Computed values

With HSE06@PBE, we obtain for ordered Hf0.25Zr0.75O2 (Pmm2) (under biaxial strain of -0.8% in the (100) plane) a calculated lowest direct bandgap of 6.203 eV.
With GFN1-xTB (tight binding), we obtain for zinc-blende Si0.5Ge0.5 (under biaxial strain of -0.75% in the (001) plane) a calculated lowest direct bandgap of 1.843 eV.
Calculations on GaSc3O6 (R3) (+2% biaxial (0001) strain at constant perpendicular cell length) with HSE yield a calculated lowest direct bandgap of 5.947 eV.
With GGA-PBE, we obtain for In2GaAlO6 (R3) (under an applied pressure of 10 GPa) a calculated lowest direct bandgap of 2.326 eV.
Calculations on InGaAl3As5 (Imm2) with GGA-PBEsol yield a calculated lowest direct bandgap of 0.895 eV.
With r2SCAN+rVV10, we obtain for Pb2ZrSnO6 (I4mm) (+1% biaxial (001) strain at constant perpendicular cell length) a calculated lowest direct bandgap of 2.985 eV.
Calculations on PbZrTa2Se8 (Cm) with GGA-PBE yield a calculated lowest direct bandgap of 0.751 eV.
Calculations on SiO2 (P1) with GGA-PBE yield a calculated lowest direct bandgap of 5.748 eV. In the lab, SiO2 (P42/mnm) shows an optical gap of 8.75 eV (single crystal, 290 K, optical absorption threshold).
With GW (G0W0 from PBE), we obtain for In2AlAs3 (P3m1) (-2% strain applied along the [1-100] axis) a calculated lowest direct bandgap of 0.748 eV.
With r²SCAN, we obtain for CdHgZnS3 (P3m1) (under biaxial strain of +2% in the (0001) plane) a calculated lowest direct bandgap of 0.934 eV.
Calculations on rock-salt CdS with GW (G0W0 from PBE) yield a calculated lowest direct bandgap of 2.652 eV. In the lab, CdS (greenockite, P63mc) shows a band gap of 2.4 eV.
Calculations on Sr2TiSnO6 (P4/mmm) with GGA-PBE yield a calculated lowest direct bandgap of 2.250 eV.